Computed values

When monoclinic WNbTa₂Si₈ (No. 10) is calculated with r²SCAN+D3(BJ)+SOC, the N(E) within ~0.4 eV of EF is 0.223 states/eV per atom. As measured, Sn4Au (Ccce) has a = 6.516 Å (298 K, Bond X-ray diffractometry, on the paper's own axes). As measured, Sn4Au (η, PtSn4 type, Aea2) has a density of 9.2 g/cm³. When eta-Sn₄Au (No. 68) is calculated with DFT-r2SCAN, the unit cell dimension a is 6.588 angstrom, the unit-cell parameter b is 11.91 angstrom, the unit-cell parameter c is 6.488 angstrom, the density is 8.764 g cm⁻³, the average nearest-neighbor distance is 2.893 angstrom and the minimum atomic pair distance r_min is 2.893 angstrom. When Ba4SnGeO8 (Pm) is calculated with DFT-HSE06, the energy relative to the composition-weighted average of Ba₂GeO₄ and Ba₂SnO₄ in their Ama2 forms is 5.933 meV atom⁻¹. We ran DFT-PBEsol on the (112̄0) rhombohedral AlGa₃N₂P₂ surface (No. 160) (thickness t = 3.5 Å) and found that its E_vac − E_CBM is 3.41 eV. When neutral antisite Ta on the Hf sublattice (site 3 of 4) in triclinic TaHf₄SSe₉ (No. 1) (calculated in a cell of 30 atoms) is calculated with r²SCAN+D3(BJ), the average outward relaxation of the first-neighbor shell around the defect is -0.039 angstrom and the maximum change in position of a host atom is 0.242 angstrom. When the (010) monoclinic HfPbO₃ surface (No. 11) (thickness t = 10.3 Å) is calculated with TASK, the E_vac − E_CBM is 1.05 eV. We ran DFT (LDA) on a neutral S interstitial in KCu4S3 (P4/mmm) (32-atom cell) and found that its N(E) within ~0.4 eV of EF is 0.416 states/eV per atom. When the (112̄0) trigonal PtSrBa surface (No. 156) (thickness t = 6.6 Å) is calculated with DFT-r2SCAN, the average nearest-neighbor distance is 2.944 angstrom, the film thickness (nucleus to nucleus) is 4.506 angstrom and the minimum atomic pair distance r_min is 2.901 angstrom. When the (100) monoclinic SnZrS₄ surface (No. 4) (thickness t = 6.2 Å) is calculated with HSE12, the E_vac − E_CBM is 4.77 eV. When a neutral P monovacancy (next to 1 Ga and 3 In) in orthorhombic GaIn₃P₃As (No. 38) (32-atom cell, μi = μi(pure element)) is calculated with PET-OMat-S (machine-learned potential), the E_form is 2.20 eV. When the (010) orthorhombic NbZrSi surface (No. 62) (thickness t = 7.2 Å) is calculated with DFT-PBEsol, the E_vac − EF is 3.62 eV. When Sn substituting for Bi (site 2 of 2) in Bi3Se4 (R-3m) (1 in 12) is calculated with r²SCAN+D3(BJ), the ΔE_sub is -0.58 eV. We ran optB86b-vdW on a neutral Se vacancy (site 1 of 3) in Na4MgSi2Se6 (C2) (26-atom cell, from the pure elements) (remark: doubtful: it includes the strain energy of another functional's geometry) and found that its E_form is 2.62 eV. In experiments on GaAs0.75Sb0.25 (alloy, F-43m), the band gap is 1.08 eV (film, 300 K, photoemission). When As-site Sn (site 1 of 2) in orthorhombic Ga₄As₃Sb (No. 25) (1 of 12 replaced) is calculated with DFT-HSE06, the computed maximum gap around the Fermi energy is 0.672 eV and the computed energy of the lowest unoccupied state relative to the highest occupied state is 0.000 eV. When Sn-site Bi (site 2 of 3) in hexagonal Sn₆Nb₆Ca (No. 191) (1 of 18 replaced) is calculated with rev-vdW-DF2, the N(E) within ~0.4 eV of EF is 0.516 states/eV per atom. We ran DFT-PBEsol on tetragonal Ag₃PdLa₄ (No. 123) and found that its N(E) within ~0.4 eV of EF is 1.018 states/eV per atom.